With r2SCAN, we obtain for ScGa [Cmcm] a work of adhesion to Mg(0001) by r2SCAN of 1.12 J/m². Calculations on cubic SrS(100) on top of rhombohedral Ba3As2O8(0001) with r2SCAN+rVV10 with HSE06 band edges yield a valence offset (film less substrate) of 2.18 eV and a conduction offset (film less substrate) of -0.673 eV. Calculations on Cmcm HfGe2(010) on P-3m1 HfS2(0001) with r2SCAN+rVV10 with HSE06 band edges (remark: this method failed a lab check: a barrier's change between two metals on one substrate) yield an electron barrier of 0.208 eV and a hole barrier of 1.64 eV. With r2SCAN+rVV10 with HSE06 band edges, we obtain for YOBr on ZrNBr (remark: this method failed a lab check: barrier for holes) a hole barrier from the lower sheet into the upper of 0.991 eV. With r2SCAN+rVV10 with HSE06 band edges, we obtain for Ibam Na3AgO2(001) on I4mm BaSrTi2O6(110) [perovskite (100)] a valence offset (film less substrate) of 0.306 eV and a conduction offset (film less substrate) of -0.704 eV. With r2SCAN, we obtain for the (20-23) surface of Y4GaN3 [P6_3/mmc] a surface energy of 1.50 J/m2. With r2SCAN+rVV10 with HSE06 band edges, we obtain for hexagonal SrAgP(0001) on top of trigonal HfSe2(0001) a valence offset (film less substrate) of 0.896 eV and a conduction offset (film less substrate) of 0.840 eV. Calculations on monoclinic HfTe3(001) on top of rhombohedral CdCl2(0001) with r2SCAN+rVV10 with HSE06 band edges (remark: this method failed a lab check: a barrier's change between two metals on one substrate) yield an electron barrier of 1.18 eV and a hole barrier of 3.69 eV. With r2SCAN+rVV10, we obtain for orthorhombic CaMnO3(010) with a tetragonal NbP(001) overlayer a shortest distance across of 2.07 Å and an interface dipole of -1.77 eV. Calculations on rhombohedral Y2C(10-14) on top of fluorite CaF2(110) with r2SCAN+rVV10 with HSE06 band edges (remark: this method failed a lab check: a barrier's change between two metals on one substrate) yield an electron barrier of 1.61 eV and a hole barrier of 7.89 eV. With r2SCAN+rVV10, we obtain for wurtz-stannite Cu2HgSiS4(010) with an orthorhombic YSi(010) overlayer a shortest distance across of 2.36 Å and an interface dipole of -2.23 eV. With r2SCAN, we obtain for Pt3Ba on amorphous Al2O3 (remark: a learned potential made the glass; this method failed a lab check: effective work function on HfO₂) an effective work function of 3.68 eV. Calculations on Sb10Se3 [R-3m] with r2SCAN+rVV10 yield a strain at the best simple match to MoS2(0001) that keeps its symmetry of 24.95 %. With r2SCAN, we obtain for Ba4Y3F17 [P1] a density of 5.27 g/cm³, an energy above competing phases of -15 meV/atom and a cohesive energy of 5.85 eV/atom. Calculations on Fm-3m ScS(100) on Fm-3m NaF(100) with r2SCAN+rVV10 (remark: this method failed a lab check: work of separation) yield a work of separation of 0.275 J/m². Calculations on the Y3Si5/Si(111) interface, with Mo segregation with r2SCAN with HSE06 band edges (remark: this method failed a lab check: a barrier's change on adding atoms) yield an electron barrier of 0.376 eV and a hole barrier of 0.743 eV. Calculations on orthorhombic PdP2O6(010) with a rock-salt NdS(100) overlayer with r2SCAN+rVV10 yield a shortest distance across of 2.30 Å. Calculations on fcc Ag(111) on top of rhombohedral RbSmO2(10-14) with r2SCAN+rVV10 with HSE06 band edges (remark: this method failed a lab check: a barrier's change between two metals on one substrate; 4f levels left out) yield an electron barrier of 2.46 eV and a hole barrier of 2.43 eV. With r2SCAN+rVV10, we obtain for rhombohedral KYS2(10-11) with an orthorhombic Sb2S3(101) overlayer a work of separation of 0.513 J/m², a shortest distance across of 2.43 Å and an interface dipole of 1.74 eV. With r2SCAN, we obtain for PbAl2O4 [Ama2] a volume of 14.2 Å³/atom. In experiments on PbAl2O4 (Ama2), the volume is 14.14 Å³/atom (diffraction). With r2SCAN+rVV10, we obtain for orthorhombic BaTiO3(010) with an orthorhombic InGaN2(100) [wurtzite (11-20)] overlayer, fit 3 a work of separation of 1.33 J/m², a shortest distance across of 1.90 Å and an interface dipole of 1.56 eV. With r2SCAN+rVV10, we obtain for P63/mmc Mg(0001) on I4/mmm BaO2(001) a shortest distance across of 1.90 Å and an interface dipole of 1.36 eV. Calculations on ferroelectric orthorhombic ZrO2(100) with a bcc Mo(100) overlayer with r2SCAN+rVV10 yield a shortest distance across of 2.02 Å and an interface dipole of -0.627 eV. Calculations on GaS on Sb2Te3 with HSE06 with r2SCAN's spin-orbit shift yield a calculated lower sheet's gap of 0.718 eV and a calculated upper sheet's gap of 3.30 eV. With r2SCAN+rVV10, we obtain for R-3m RbHoSe2(0001) on R-3c Al2O3(0001), fit 2 a work of separation of 0.435 J/m², a shortest distance across of 2.72 Å and an interface dipole of -1.29 eV. Calculations on monoclinic Mg3P2O8(011) with a monoclinic HfZrO4(102) [ferroelectric hafnia (210)] overlayer, fit 2 with r2SCAN+rVV10 yield a work of separation of 1.27 J/m², a shortest distance across of 1.93 Å and an interface dipole of -0.426 eV. Calculations on Pnma Ca2Ge(011) on Fm-3m Xe(110) with r2SCAN+rVV10 with HSE06 band edges yield a valence offset (film less substrate) of 5.93 eV and a conduction offset (film less substrate) of -0.343 eV. Calculations on hexagonal Na3As(0001) on top of cubic BaSnO3(100) with r2SCAN+rVV10 with HSE06 band edges yield a valence offset (film less substrate) of 2.46 eV and a conduction offset (film less substrate) of 0.597 eV. Calculations on cubic BaO(100) with a tetragonal GeO2(100) overlayer, fit 2 with r2SCAN+rVV10 yield a work of separation of 0.451 J/m², a shortest distance across of 3.05 Å and an interface dipole of 1.93 eV. Calculations on Pm-3m ScPt(110) on Fm-3m CaO(100) with r2SCAN+rVV10 with HSE06 band edges (remark: this method failed a lab check: a barrier's change between two metals on one substrate) yield an electron barrier of 1.35 eV and a hole barrier of 3.96 eV. With r2SCAN+rVV10, we obtain for R-3m Sb2Te3(0001) on P-3m1 ZrSe2(0001) a work of separation of 0.250 J/m², a shortest distance across of 3.56 Å and an interface dipole of -0.296 eV. Calculations on an InOCl/In2Se3-tet van der Waals heterostructure with r2SCAN+rVV10 yield a binding energy of 9.28 meV/Å², a spacing of 3.41 Å and an interface dipole of -0.0178 eV.